formula & space group & case & method & remark & result & expt. \\
\hline
Ga5Al2N7 & Imm2 & As substituting for N (site 4 of 4), 7.14% As & HSE06 & - & computed widest gap near the Fermi level 1.900 eV; computed gap between filled and empty levels 1.900 eV & - \\
Cd5Zn3Se8 & Cm & - & HSE06 & - & computed widest gap near the Fermi level 1.688 eV; computed gap between filled and empty levels 1.688 eV & - \\
In2GaSe2S & P3m1 & P_Se defect (site 2 of 4), site fraction 1/16 & HSE06+D3(BJ) & - & computed widest gap near the Fermi level 0.981 eV; computed gap between filled and empty levels 0.000 eV; net spin moment of the cell 1 μB; largest spin moment on one atom 0.236 μB & - \\
BiInSb2Te6 & Cm & - & HSE06+D3(BJ) & - & computed widest gap near the Fermi level 0.293 eV; computed gap between filled and empty levels 0.293 eV & - \\
Cs2SrF4 & I4/mmm & Tl substituting for Cs, 1 in 10 & HSE06 & - & computed widest gap near the Fermi level 6.655 eV; computed gap between filled and empty levels 6.655 eV & - \\
Li2O & Fm-3m & H substituting for O, 1 in 16 & r2SCAN & - & computed widest gap near the Fermi level 5.507 eV; computed gap between filled and empty levels 0.000 eV & undoped Li2O (Fm-3m): band gap = 8.0 eV (single crystal) \\
MgVO2 & C2/m & Sr substituting for Mg, 1 in 8 & r2SCAN & - & computed widest gap near the Fermi level 1.331 eV; computed gap between filled and empty levels 1.331 eV & - \\
wolframite-type ScNbO4 & P2/c & Ga substituting for Sc, 1 in 4 & HSE06 & - & computed widest gap near the Fermi level 5.065 eV; computed gap between filled and empty levels 5.065 eV & undoped ScNbO4 (monoclinic wolframite-type, P2/c): band gap = 4.8 eV (powder, UV-vis diffuse reflectance) \\
RbCaH2F & P4/mmm & Sb_Ca defect, site fraction 1/6 & r2SCAN & - & computed widest gap near the Fermi level 1.290 eV; computed gap between filled and empty levels 0.848 eV & - \\
delafossite AgAlO2 & R-3m & - & DD-r²SCANH & - & computed widest gap near the Fermi level 3.216 eV; computed gap between filled and empty levels 3.216 eV & band gap = 3.2 eV (3-layer polytype, powder, diffuse reflectance) \\
Pb7SnSe8 & P-1 & neutral Pb vacancy (site 3 of 4), 32-atom cell & r2SCAN & - & computed widest gap near the Fermi level 0.417 eV; computed gap between filled and empty levels 0.417 eV & - \\
chalcopyrite magnesium germanium phosphide & - & Pt_Ge defect, site fraction 1/8 & HSE06 & - & computed widest gap near the Fermi level 0.857 eV; computed gap between filled and empty levels 0.000 eV & undoped MgGeP2 (sphalerite, F-43m): band gap = 2.0 eV \\
silver thioarsenate & Pmn21 & - & r²SCAN+D4 & - & computed widest gap near the Fermi level 0.991 eV; computed gap between filled and empty levels 0.991 eV & - \\
wolframite-type scandium tantalate & P2/c & - & DD-PBE0 & - & computed widest gap near the Fermi level 6.255 eV; computed gap between filled and empty levels 6.255 eV & - \\
NiSe2V2O10 & P-1 & Ni_Se^0 defect, supercell size: 30 atoms & HSE12s & - & computed widest gap near the Fermi level 1.403 eV; computed gap between filled and empty levels 1.403 eV; net spin moment of the cell 4 μB; largest spin moment on one atom 1.776 μB & - \\
rock salt yttrium nitride & Fm-3m & - & M08-SO & - & computed widest gap near the Fermi level 3.383 eV; computed gap between filled and empty levels 3.383 eV & band gap = 1.5 eV \\
In4Al3P4As3 & Cm & - & MGGAC & - & computed widest gap near the Fermi level 1.852 eV; computed gap between filled and empty levels 1.852 eV & - \\
Cd3S2Te & Fdd2 & - & HSE06 & - & computed widest gap near the Fermi level 1.651 eV; computed gap between filled and empty levels 1.651 eV & - \\
Cs2InCl5 & P4/mmm & Te_Cl defect (6-fold site), site fraction 1/20 & DD-r²SCANH & doubtful & computed widest gap near the Fermi level 3.683 eV & - \\
Cd5Zn3S7Se & P3m1 & - & HSE06 & - & computed widest gap near the Fermi level 1.710 eV; computed gap between filled and empty levels 1.710 eV & - \\
Rb2Pt3S4 & Fmmm & V_Pt^0 defect (site 2 of 2), supercell size: 36 atoms & HSE06 & - & computed widest gap near the Fermi level 1.711 eV; computed gap between filled and empty levels 0.290 eV & - \\
Hf3ZrS2Se6 & P3m1 & Se_S^0 defect (site 2 of 2), supercell size: 36 atoms & optB88-vdW & - & computed widest gap near the Fermi level 0.353 eV; computed gap between filled and empty levels 0.353 eV & - \\
CsGaH4 & Pnma & V_Ga^0 defect, supercell size: 48 atoms & HSE06 & - & computed widest gap near the Fermi level 5.024 eV; computed gap between filled and empty levels 0.618 eV; net spin moment of the cell 1 μB; largest spin moment on one atom 0.012 μB & - \\
cinnabar-type mercury telluride & - & Mg_Hg defect, dopant: Mg, 8.33% & HSEsol & - & computed widest gap near the Fermi level 0.838 eV; computed gap between filled and empty levels 0.838 eV & undoped HgTe (F-43m): band gap = 0 eV (a semimetal, at an unstated temperature) \\